Calculated properties

trigonal Tb8P2Se7 in P-31m / r2SCAN, from the optical spectrum / plasma energy of the free electrons 3.62 eV
monoclinic SiO2 in C2/m, temperature: 300 / Boltzmann equation in PET-MAD, on a structure that the potential relaxed and DFT didn't / share of the lattice thermal conductivity that is tunnelling between modes at 300 K by the Boltzmann equation in a learned potential 20.00 % / share of the heat-carrying phonons' scattering that is by four-phonon collisions at 300 K by the Boltzmann equation in a learned potential 12.0 % / free path beyond which half of the heat is carried at 300 K by the Boltzmann equation in a learned potential 17.1 nm / lattice thermal conductivity along a at 300 K by the Boltzmann equation in a learned potential 4.34 W/(m K) / lattice thermal conductivity along b at 300 K by the Boltzmann equation in a learned potential 3.16 W/(m K) / lattice thermal conductivity along c at 300 K by the Boltzmann equation in a learned potential 5.87 W/(m K); vs experiment: SiO2 (P3121): thermal conductivity 6.21 W/(m K) (single crystal, in the basal plane, 300 K, TPRC recommended value from compiled measurements); SiO2 (α-quartz, P3121): thermal conductivity 12 W/(m K) (along c, 273 K)
tetragonal NiMgO2 in P42/mmc, (0 0 1) facet / r2SCAN+U / surface energy 1.12 J/m²
orthorhombic AlGaCuNb in Pmmm, spin-orbit: if heavy / phonons alone in r2SCAN, at 300 K / phonon-limited resistivity at 300 K 7.95 μΩ cm / mean free path of electrons at 300 K in r2SCAN, with any correction for spin-orbit coupling 24.0 nm
monoclinic Sc6S5 in C2/m / isotropic Eliashberg theory in r2SCAN / superconducting temperature by isotropic Eliashberg theory 0.1 K
tetragonal SnThN in P4/nmm, (1 0 2) facet / r2SCAN+rVV10 / surface energy 1.07 J/m²
tetragonal SnSb2 in P4/mmm / r2SCAN+rVV10 / computed band gap 0.00 eV
CaAl2Si2-type Cd2BaAs2 in P-3m1 / strained cells' levels (r2SCAN, without spin-orbit coupling) / holes' deformation potential 1.9 eV
orthorhombic Pd4BH2 in Cmmm / r²SCAN / logarithmic mean energy of the phonons that couple 20.4 meV / London penetration depth without defects in r2SCAN 43 nm / coherence length without defects in r2SCAN 4514 nm / product of λ and the phonons' mean square energy in r2SCAN 1259 meV²
RbVTeO6 in Ima2, temperature: 300 / Boltzmann equation in PET-MAD, on a structure that the potential relaxed and DFT didn't / mean lattice thermal conductivity at 300 K by the Boltzmann equation in a learned potential 1.76 W/(m K) / lattice thermal conductivity in its best direction at 300 K by the Boltzmann equation in a learned potential 2.23 W/(m K) / lattice thermal conductivity in its worst direction at 300 K by the Boltzmann equation in a learned potential 1.41 W/(m K) / ratio of the best direction's lattice thermal conductivity to the worst's at 300 K by the Boltzmann equation in a learned potential 1.58 / mean lattice thermal conductivity with one isotope of each element at 300 K by the Boltzmann equation in a learned potential 1.76 W/(m K) / mean width of the phonons, as a share of their frequency, at 300 K by the Boltzmann equation in a learned potential 5.14 %
rhombohedral MoTi3C4 in R-3m / r²SCAN / density 5.91 g/cm³ / energy above competing phases 7 meV/atom / cohesive energy 7.08 eV/atom / states at Fermi level 0.11 per eV per atom
rhombohedral Al2Si5C5N2 in R3m / r2SCAN+rVV10 / density 3.24 g/cm³ / energy above competing phases 33 meV/atom / cohesive energy 6.37 eV/atom
MnTi2O5 in Cc / r2SCAN+U / largest atomic moment 4.01 μB / magnetisation 0.00 T / lead of parallel spins over the best other order -13 meV per magnetic atom
cubic Co4Cu3NaO12 in Im-3, (3 0 1) facet / r²SCAN / surface energy 1.25 J/m²
tetragonal Al4ZnNi in P4/mcc, (1 0 0) facet, nonmagnetic calculation / r²SCAN / work function 4.41 eV
monoclinic WSn3O6 in C2/m / HSE06 / computed least direct gap 3.25 eV / density 6.05 g/cm³ / energy above competing phases 60 meV/atom